NaInGeS4 (space group I-4, No. 82) by TASK → mean electron effective mass 0.82 m_e
CN (space group Pnnm, No. 58) by HSE → calculated band gap 5.36 eV
Sc2MnTiO6 (space group R3, No. 146) by r2SCANh → calculated band gap 2.90 eV
Ag9InSn2 (space group P-6m2, No. 187) by AM05 → calculated band gap 0.00 eV
Hf5Bi4 (space group I4/m, No. 87), under biaxial strain of +1.6% in the (001) plane, other dimensions fixed by GGA-PBEsol → calculated band gap 0.00 eV
Ba6Ni5O15 (space group R32) by TASK → largest spin moment on one atom 1.648 μB
C22H24S2 (space group P-1), at 1 GPa by HSE06+D3 → longest distance from S to its first shell of neighbours 1.733 Å, change in volume -7.176 %
TiNi5Cu2 (space group I4/mmm), +1.6% biaxial strain in the (001) plane by EAM (force field) → volume 11.9 Å³/atom
Sr2Pt3AuGa4 (space group P-4m2, No. 115), (001) biaxial strain, ε = +1% by MACE-MPA-0 (machine-learned potential) → volume 20.9 Å³/atom
S (space group P2_1/c, No. 14), (010) biaxial strain, ε = -1% by rev-vdW-DF2 → hole mass (harmonic mean over directions) 1.580 m_e, energy relative to the unstrained cell 0.527 meV/atom, mean in-plane stress, positive in tension -0.187 GPa
Li2PbGeSe4 (space group I-42m, No. 121) by evGW@r2SCAN → calculated band gap 2.08 eV
K2MnBr4 (space group I4/mmm, No. 139) by r2SCAN+rVV10 (remark: not the ground state) → mean electron effective mass 1.05 m_e
Pt4NiCu3 (space group P4/mmm, No. 123), ε_[100] = +1.5%, uniaxial by PBEsol+DMFT → largest lasting moment of a d shell in the paramagnet 0.434 μB, largest instantaneous moment of a d shell 1.084 μB, mass enhancement of the quasiparticles 1.335
Cu2ZnHfS4 (space group P-42m, No. 111) by PET-OMAD-S (machine-learned potential) → bulk modulus 83 GPa
Au4AgGa (space group Cmmm, No. 65), constrained to the Au4CuGa lattice by GGA-PBEsol → density of states within about 0.2 eV of the Fermi level 0.320 states/eV per atom
rock-salt InN (space group Fm-3m), -2.4% biaxial strain in the (001) plane by GFN1-xTB (tight binding) → lowest optical phonon at the zone centre (negative if imaginary) 215.2 cm⁻¹
Fe2NiB (space group I-4, No. 82), ε_[100] = +4.5%, uniaxial by HSE → calculated band gap 0.00 eV
Mo2RhNi (space group Pmmn, No. 59), (001) biaxial strain, ε = +2.25% by OFR2 → density of states within about 0.2 eV of the Fermi level 0.705 states/eV per atom
C16H22O8 (space group P-1) by rVV10 (remark: doubtful) → lattice constant a 6.521 Å; vs experiment: a = 7.752, b = 9.354, c = 6.814 Å (293 K, X-ray diffraction, on the paper's own axes)
CuMn2InS4 (space group I-42m, No. 121), constrained to the CuMn2InSe4 lattice by MS-PBEl → largest spin moment on one atom 4.444 μB
Sc2Pd3Ag (space group P4mm, No. 99) by r²SCAN → formation energy -0.71 eV/atom
CrFe5Zn2 (space group I4/mmm) by PBEsol+DMFT → largest lasting moment of a d shell in the paramagnet 1.028 μB, largest instantaneous moment of a d shell 2.024 μB, mass enhancement of the quasiparticles 2.386
Cs2KRbMg2Cd2Sb4 (space group Fmm2, No. 42), ε_[100] = +2.4%, uniaxial by HSE → calculated smallest direct gap 0.787 eV, hole mass (harmonic mean over directions) 0.393 m_e, energy relative to the unstrained cell 2.653 meV/atom, uniaxial stress, positive in tension 0.976 GPa
Au4BSi (space group C2/m, No. 12) by r²SCAN → mean distance from the Au site to its 10 nearest neighbours 2.848 Å